## Y2HfO5 in No. 15, neutral missing O atom (VO) (site 3 of 3), 32 atoms per supercell
r²SCAN results
calculated max. energy gap near E_F: 3.092 eV
calculated HOMO-LUMO energy gap ΔE_HL: 1.533 eV

## (1 0 0)-oriented RuCo4Ni2 surface in No. 107, thickness t = 3.8 Å
BEEF-vdW results
density of electronic states g(E) within roughly 0.2 eV on either side of the Fermi level: 1.461 states/eV per atom
degree of spin polarisation around E_F: -54.24 %
largest on-site spin moment: 1.898 μB

## zircon ScVO4, substitutional Te on the vanadium site (Te(V)), substituted fraction x = 1/8
revPBE0 results
calculated max. energy gap near E_F: 2.523 eV
calculated HOMO-LUMO energy gap ΔE_HL: 2.434 eV
net magnetic moment of the simulation cell (spin only): 1 μB
largest on-site spin moment: 0.164 μB
experiment: undoped ScVO4 (I41/amd): optical gap 3.49 eV (77 K, lowest band of the luminescence excitation spectrum)

## Fe5Al in P4/mmm
r²SCAN results
remark: doubtful: it relaxed to a cell whose proportions differ from the given one's by over 8%
density of electronic states g(E) within roughly 0.4 eV on either side of the Fermi level: 0.595 states/eV per atom
degree of spin polarisation around E_F: -48.12 %
largest on-site spin moment: 2.855 μB

## (11-20)-oriented Mg2SeTe surface in No. 156, thickness t = 11.0 Å
HISS results
calculated smallest valence-to-conduction band gap at the same k-point: 3.639 eV

## BeZnSe2 in Pmc21, neutral Se vacancy (site 2 of 2), 32-atom cell
r²SCAN results
calculated max. energy gap near E_F: 2.517 eV
calculated HOMO-LUMO energy gap ΔE_HL: 2.517 eV

## SrRuFeGe2 in I-4m2, (100) surface, 6.1 Å film
HSE06 results
remark: doubtful: it includes the strain energy of another functional's geometry
surface energy: 1.2 J/m2

## ScAgSnS4 in Imma, Se substituting for S (next to 1 Ag, 1 Sc and 2 Sn), 1 in 16
PET-MAD-S 1.6 (machine-learned potential) results
substitution energy E_sub: 0.2 eV

## hexagonal La2O3 in No. 164, substitutional Pb on the La site (PbLa), substituted fraction x = 1/18
r²SCAN+rVV10 results
substitution energy E_sub: 7.2 eV

## (1 1 0)-oriented Ti4NbRu5 surface in No. 123, thickness t = 4.3 Å
PBEsol results
density of electronic states g(E) within roughly 0.2 eV on either side of the Fermi level: 0.699 states/eV per atom

## SrB2C2 in No. 140, substitutional Ga on the B site (GaB), substituted fraction x = 1/16
DD-RSH-CAM results
calculated max. energy gap near E_F: 0.790 eV
calculated HOMO-LUMO energy gap ΔE_HL: 0.790 eV

## (0 1 0)-oriented Cu2ZnSnSeTe3 surface in No. 8, thickness t = 4.2 Å
PET-OMAD-S (machine-learned potential) results
surface energy: 0.4 J/m2